Calculated properties

According to SCAN, BaSbO3 (Pm-3m) (at 2 GPa) has a calculated band gap of 0.00 eV. When BaSbO3 (breathing-distorted cubic perovskite, Fm-3m) at ambient pressure is measured, the smallest direct gap is 2.54 eV (powder, 300 K, diffuse reflectance spectroscopy). At the AM05 level, Ti3Mo2C2N3 (R3m) (at 8 GPa) shows a calculated band gap of 0.00 eV. According to MS-PBEl, HgSn3TeSe3 (Amm2) has a calculated band gap of 0.00 eV. At the LDA level, Ni (Im-3m) shows a calculated band gap of 0.00 eV. In the lab, Ni (phase not stated) shows a band gap of 0 eV (a metal, no gap). According to r2SCAN, In4GaSb2As3 (Cm) (+0.5% biaxial strain in the (100) plane) has a calculated band gap of 0.00 eV. According to HSE06, NaCa4Ta3O12 (Im-3m) has a calculated band gap of 4.69 eV. According to r²SCAN0, In2Ga2PSb3 (P3m1) (remark: doubtful) has a calculated band gap of 0.46 eV. At the HSE06 level, BaRhCoSn2 (P4/nmm) (on the lattice of BaRhIrSn2) shows a calculated band gap of 0.00 eV.